Calculated properties

monoclinic YBiO4 (space group P2/c)
functional: r²SCAN
volume: 13.2 A^3/atom

orthorhombic Ta4Pd (space group Fmmm)
functional: r²SCAN
volume: 17.3 A^3/atom

orthorhombic Sr3CdB8S16 (space group P222)
functional: r²SCAN
volume: 19.0 A^3/atom

SiN (space group Cmc21)
functional: HSE06
volume: 12.6 A^3/atom

monoclinic Fe3Te4 (space group C2/c)
functional: r²SCAN
volume: 23.6 A^3/atom

NaSc4N3 (space group R-3m)
functional: r²SCAN
volume: 15.6 A^3/atom

Ti8N9 (space group C2/m)
functional: r²SCAN
volume: 9.8 A^3/atom

trigonal Sc6Ge3N8 (space group P-3m1), NM calculation
functional: r²SCAN
volume: 13.7 A^3/atom

ZnMoTeO6 (space group P21212)
functional: r2SCAN+D4
volume: 13.2 A^3/atom
lab value: volume 13.16 Å³/atom (293 K, diffraction)

emplectite BiCuS2
functional: rev-vdW-DF2
volume: 22.0 A^3/atom
lab value: volume 21.81 Å³/atom (diffraction)

PbHg10TcTe4S8 (space group P1)
functional: r2SCAN+rVV10
volume: 28.3 A^3/atom

tetragonal Dy2Au2Sn (space group P4_2/mnm)
functional: r²SCAN
volume: 23.1 A^3/atom

cubic YScCu2 (space group Fm-3m)
functional: r²SCAN
volume: 18.9 A^3/atom

monoclinic CuHgZnAlTe4 (space group Pc)
functional: r2SCAN+rVV10
volume: 29.0 A^3/atom

hexagonal LiTi2O2N (space group P6_3/mmc)
functional: r²SCAN
volume: 9.4 A^3/atom

orthorhombic CoAlB (space group Cmcm)
functional: r²SCAN
volume: 10.1 A^3/atom